Calculations on a neutral Y-on-La antisite in LaYO3 (C2/m) (30-atom cell) with GGA-PBEsol yield an average outward movement of the atoms coordinating the defect site of -0.085 Å and a maximum atomic displacement in the host lattice of 0.234 Å.
With r2SCAN meta-GGA, we obtain for a two-dimensional structure of rhombohedral MoS2 (1 layer) (remark: doubtful: it includes the strain energy of another functional's geometry) a ΔEf of -0.99 eV atom⁻¹.
In experiments on B6Ca (Pm-3m), the work function is 2.86 eV (Richardson constant 2.6 A/cm2K2). Calculations on a cubic B6Ca(110) slab (Pm-3m, cubic) (11.7 Å film) with GGA-PBEsol yield an E_vac − EF of 5.09 eV.
With vdW-DF, we obtain for orthorhombic HfNiSi2 (Pmn21, orthorhombic) (remark: doubtful: it includes the strain energy of another functional's geometry) a ΔEf of -0.34 eV atom⁻¹.
Calculations on a scheelite-type AgO4Re(001) slab (5.7 Å film) with r2SCAN meta-GGA yield an E_vac − E_CBM of 5.08 eV.
Experiment gives MgO2Zn (alloy, P63mc) a band gap of 4.5 eV (film). Calculations on a trigonal MgO2Zn(11-20) slab (P3m1, trigonal) (8.2 Å film) with HSE06@PBE yield a computed minimum direct band gap of 3.792 eV.
Calculations on Hf3ZrO8 (P-42m) with MACE-MPA-0 (machine-learned potential) yield a volume per atom of 11.4 Å3/atom.
Calculations on Sn substituting for In (site 2 of 2) in orthorhombic AlGaIn2N6Sc2 (Pmm2, orthorhombic) (1 in 4) with GGA-PBE yield a ΔE_sub of 1.22 eV.
With GGA-PBEsol, we obtain for the (111) surface of diamond-cubic Ge (Fd-3m) (16.4 Å film, hydrogen-capped) an ionization potential (IP) of 4.35 eV.
Calculations on an orthorhombic NbO4Ti(010) slab (Cmmm, orthorhombic) (10.2 Å film) with GGA-PBE yield an E_vac − EF of 4.22 eV.
Calculations on monoclinic C5Hf3Ta5 (Cm, monoclinic) with MACE-MPA-0 (machine-learned potential) yield a ΔEf of -0.69 eV atom⁻¹.
Calculations on monoclinic AlAs2Ga3P2 (Cm, monoclinic) with SevenNet-l3i5+D3(BJ) (machine-learned potential) yield a ΔEf of -0.41 eV atom⁻¹.
Calculations on monoclinic Al6NbTa (C2/m, monoclinic) with SevenNet-0 (machine-learned potential) yield a VRH shear modulus G of 27.03 GPa and an E_VRH of 75.76 GPa.
With rev-vdW-DF2, we obtain for a (11-20) film of GeTe (about 8 Å thick, with Pb for the outermost Ge) an E_vac − E_CBM of 3.88 eV.
With PET-MAD-S 1.6 (machine-learned potential), we obtain for TaNbWC3 (Imm2) a volume per atom of 10.9 Å3/atom.
With r2SCAN meta-GGA, we obtain for triclinic Al2As3Ga4P3 (P1, triclinic) a ΔEf of -0.54 eV atom⁻¹.
Calculations on a neutral O vacancy (site 2 of 4) in BaSrTi2O6 (P4mm) (30-atom cell) with GGA-PBE (remark: doubtful: the moment doesn't fit the electron count, so bands are partly filled on this k-mesh) yield a M_tot per cell of 1 Bohr magnetons and a largest single-site spin moment (m_max) of 0.090 Bohr magnetons.
Calculations on a sheet of β-GaSe (P63/mmc) (3 layers) with r2SCAN+D4 (remark: doubtful) yield an effective mass of electrons of 0.33 mₑ.
Calculations on a neutral Eu vacancy in EuB6 (Pm-3m) (28-atom cell, Eu-rich) with GGA-PBEsol yield a defect formation enthalpy ΔHf of 5.47 eV.
With HSE06@PBE, we obtain for a two-dimensional structure of tetragonal CdMoO6Te (P-421m, tetragonal) (2 layers) an E_vac − E_CBM of 4.44 eV.
Calculations on a rhombohedral K4PdPt(11-20) slab (R-3m, rhombohedral) (5.4 Å film) with vdW-DF (remark: doubtful: it includes the strain energy of another functional's geometry) yield a γ_surf of 0.34 J m⁻².
Calculations on SnBiSbTe4 (R3m) with r2SCAN+rVV10 yield an effective mass of electrons of 0.15 mₑ.
With r2SCAN+SOC, we obtain for Zr substituting for Na in NaTh3 (Pm-3m) (1 in 8) (remark: doubtful: it includes the strain energy of another functional's geometry) a ΔE_sub of -1.36 eV.
Calculations on monoclinic PS3Zn (C2/m, monoclinic) with PBEsol+D3 yield an effective mass of electrons of 0.28 mₑ.
Calculations on the neutral S self-interstitial in rhombohedral LuRbS2 (R-3m, rhombohedral) (28-atom cell, from the pure elements) with MACE-MPA-0 (machine-learned potential) yield a defect formation enthalpy ΔHf of 1.33 eV.
Calculations on a sheet of ZrSnSe4 (P2/m) (1 layer) with DFT-LDA yield an electronic DOS in a window of about ±0.2 eV centered on the Fermi energy of 0.230 states/eV per atom.
Experimentally, SiO2 (amorphous) has an ionisation energy of 9.4 eV. Calculations on the (110) surface of orthorhombic tridymite (SiO2) (C2221) (13.1 Å film) with GGA-PBEsol yield an ionization potential (IP) of 6.46 eV.
With r2SCAN meta-GGA, we obtain for a neutral Ga vacancy (site 3 of 4) in InGa4Sb5 (Cm) (30-atom cell, from the pure elements) (remark: doubtful: it includes the strain energy of another functional's geometry) a defect formation enthalpy ΔHf of 2.32 eV.
Calculations on TiAl2 (Cmmm) with r2SCAN meta-GGA yield an electronic DOS in a window of about ±0.2 eV centered on the Fermi energy of 0.392 states/eV per atom.
Calculations on a two-dimensional structure of monoclinic MoSe4Ta (C2/m, monoclinic) (1 layer) with PBE+D3(BJ) yield an electronic DOS in a window of about ±0.2 eV centered on the Fermi energy of 0.594 states/eV per atom.
Calculations on Sn substituting for Hg in cubic CsHg2 (Fd-3m, cubic) (6.25% Sn) with SCAN (remark: doubtful) yield an electronic DOS in a window of about ±0.4 eV centered on the Fermi energy of 0.635 states/eV per atom.
Calculations on monoclinic Al2As3Ga4P2Sb (Cm, monoclinic) with r2SCAN meta-GGA yield a volume per atom of 22.9 Å3/atom.